formula & space group & method & result & expt. \\
\hline
Cs2ZnOsC6N6 & Fm-3m, cubic & DFT-HSE06 & electronic permittivity 2.92; refractive index 1.71; birefringence 0.000; reflectance below the gap 0.068; electronic polarisability 27.9 Å³ per formula unit & - \\
Sr6TeSe3S2 & C2/m & r2SCAN and r2SCAN+rVV10 & electronic permittivity 4.72; ionic permittivity 6.06; refractive index 2.17; birefringence 0.008; reflectance below the gap 0.137; electronic polarisability 48.3 Å³ per formula unit & - \\
InCoSr3O6 & R-3c, rhombohedral & r2SCAN+U & electronic permittivity 4.27; ionic permittivity 7.84; refractive index 2.07; birefringence 0.173; reflectance below the gap 0.121; electronic polarisability 18.3 Å³ per formula unit & - \\
beta-CdP2 & - & DFT-HSE06 & electronic permittivity 8.15; refractive index 2.85; birefringence 0.096; reflectance below the gap 0.231; electronic polarisability 11.8 Å³ per formula unit & refractive index 3.422 (single crystal, at 632.8 nm, in the basal plane, 293 K); CdP2 (tetragonal): electronic permittivity 8.1 (single crystal, in the basal plane, 300 K, infrared reflectivity oscillator fit) \\
AlScNiO4 & Imma, orthorhombic & DFT-HSE06 & electronic permittivity 3.73; refractive index 1.93; birefringence 0.032; reflectance below the gap 0.101; electronic polarisability 8.30 Å³ per formula unit & - \\
FeCO5 & P1, triclinic & r2SCAN+U+rVV10 and HSE06 & electronic permittivity 4.48; ionic permittivity 5.95; refractive index 2.12; birefringence 0.646; reflectance below the gap 0.128; electronic polarisability 9.57 Å³ per formula unit & - \\
CuGd2RbS4 & Cmcm, orthorhombic & DFT-HSE06 & electronic permittivity 5.42; refractive index 2.33; birefringence 0.178; reflectance below the gap 0.159; electronic polarisability 27.3 Å³ per formula unit & - \\
CdHg2MgTe4 & I-42m, tetragonal & r2SCAN and r2SCAN+rVV10 & electronic permittivity 8.90; ionic permittivity 5.84; refractive index 2.98; birefringence 0.055; reflectance below the gap 0.248; electronic polarisability 47.5 Å³ per formula unit & - \\
Ca2BaS3 & P-3m1, trigonal & r2SCAN and r2SCAN+rVV10 & electronic permittivity 4.64; ionic permittivity 6.98; refractive index 2.15; birefringence 0.017; reflectance below the gap 0.134; electronic polarisability 20.3 Å³ per formula unit & - \\
HfGe2F8 & C2/m, monoclinic & DFT-HSE06 & electronic permittivity 2.58; refractive index 1.61; birefringence 0.070; reflectance below the gap 0.054; electronic polarisability 13.6 Å³ per formula unit & - \\
CaRb4Br6 & R-3c, rhombohedral & r2SCAN and r2SCAN+rVV10 & electronic permittivity 2.65; ionic permittivity 2.74; refractive index 1.63; birefringence 0.002; reflectance below the gap 0.057; electronic polarisability 34.0 Å³ per formula unit & - \\
NbNaO3 & R3c, rhombohedral & DFT-r2SCAN & electronic permittivity 4.77; ionic permittivity 34.4; refractive index 2.18; birefringence 0.080; reflectance below the gap 0.138; electronic polarisability 7.96 Å³ per formula unit & - \\
HgAs2O6 & P-31m, trigonal & DFT-r2SCAN & electronic permittivity 4.35; ionic permittivity 8.34; refractive index 2.09; birefringence 0.055; reflectance below the gap 0.124; electronic polarisability 13.0 Å³ per formula unit & - \\
ludwigite Ni5SnO10B2 & - & DFT-HSE06 & electronic permittivity 3.88; refractive index 1.97; birefringence 0.054; reflectance below the gap 0.107; electronic polarisability 20.5 Å³ per formula unit & - \\
In2Na2SiS6 & Cc, monoclinic & DFT-r2SCAN & electronic permittivity 4.16; ionic permittivity 3.48; refractive index 2.04; birefringence 0.178; reflectance below the gap 0.117; electronic polarisability 34.0 Å³ per formula unit & - \\
Pb5S2I6 & C2/m, monoclinic & r2SCAN and r2SCAN+rVV10 & electronic permittivity 6.99; ionic permittivity 16.9; refractive index 2.64; birefringence 0.195; reflectance below the gap 0.204; electronic polarisability 73.9 Å³ per formula unit & - \\
ScPSe2S2 & P-1, triclinic & r2SCAN and r2SCAN+rVV10 & electronic permittivity 6.14; ionic permittivity 3.09; refractive index 2.48; birefringence 0.530; reflectance below the gap 0.181; electronic polarisability 21.7 Å³ per formula unit & - \\
RhSi3P3 & P21, monoclinic & DFT-HSE06 & electronic permittivity 13.9; refractive index 3.73; birefringence 0.085; reflectance below the gap 0.333; electronic polarisability 22.5 Å³ per formula unit & - \\
CuSnP2O8 & P21/m, monoclinic & DFT-HSE06 & electronic permittivity 2.95; refractive index 1.72; birefringence 0.083; reflectance below the gap 0.070; electronic polarisability 13.6 Å³ per formula unit & - \\
Ag2TeO3 & P21/c & DFT-HSE06 & electronic permittivity 4.73; refractive index 2.17; birefringence 0.075; reflectance below the gap 0.137; electronic polarisability 12.1 Å³ per formula unit & - \\
layered perovskite VSr2O4 & - & DFT-HSE06 & electronic permittivity 4.36; refractive index 2.09; birefringence 0.006; reflectance below the gap 0.124; electronic polarisability 11.8 Å³ per formula unit & electronic permittivity 5.93 (tetragonal K2NiF4-type, ceramic, 13 K, infrared reflectivity) \\
VTaCu6Se8 & P-4m2, tetragonal & DFT-HSE06 & electronic permittivity 6.34; refractive index 2.52; birefringence 0.002; reflectance below the gap 0.186; electronic polarisability 54.3 Å³ per formula unit & - \\
InMnBiO6 & P-31c, trigonal & r2SCAN+U and HSE06 & electronic permittivity 5.57; ionic permittivity 9.60; refractive index 2.36; birefringence 0.363; reflectance below the gap 0.164; electronic polarisability 15.4 Å³ per formula unit & - \\
Ca2CrZrO6 & P21/c & DFT-HSE06 & electronic permittivity 4.95; refractive index 2.22; birefringence 0.071; reflectance below the gap 0.144; electronic polarisability 15.9 Å³ per formula unit & - \\
WHoO4Cl & C2/m, monoclinic & DFT-r2SCAN & electronic permittivity 3.38; ionic permittivity 5.21; refractive index 1.84; birefringence 0.095; reflectance below the gap 0.087; electronic polarisability 12.7 Å³ per formula unit & - \\
Cs2Al2O9As2 & P-1, triclinic & DFT-r2SCAN & electronic permittivity 2.53; ionic permittivity 3.81; refractive index 1.59; birefringence 0.022; reflectance below the gap 0.052; electronic polarisability 21.5 Å³ per formula unit & - \\
NiBaTeO6 & P312, trigonal & r2SCAN+U & electronic permittivity 4.67; ionic permittivity 5.88; refractive index 2.16; birefringence 0.442; reflectance below the gap 0.135; electronic polarisability 16.9 Å³ per formula unit & - \\
MnVP4O14 & P1, triclinic & DFT-HSE06 & electronic permittivity 3.55; refractive index 1.88; birefringence 0.198; reflectance below the gap 0.094; electronic polarisability 27.9 Å³ per formula unit & - \\
Cr2SrK2O8 & R-3m, rhombohedral & DFT-HSE06 & electronic permittivity 2.97; refractive index 1.72; birefringence 0.069; reflectance below the gap 0.070; electronic polarisability 18.3 Å³ per formula unit & - \\
CuMn2P2O8 & P-1, triclinic & r2SCAN+U and HSE06 & electronic permittivity 3.05; ionic permittivity 4.01; refractive index 1.75; birefringence 0.128; reflectance below the gap 0.074; electronic polarisability 14.9 Å³ per formula unit & - \\
CuUO4 & P21/c & DFT-HSE06 & electronic permittivity 4.66; refractive index 2.16; birefringence 0.077; reflectance below the gap 0.135; electronic polarisability 10.3 Å³ per formula unit & - \\
VZn2O4 & Imma, orthorhombic & r2SCAN+U and HSE06 & electronic permittivity 4.68; ionic permittivity 14.5; refractive index 2.16; birefringence 0.221; reflectance below the gap 0.135; electronic polarisability 9.72 Å³ per formula unit & - \\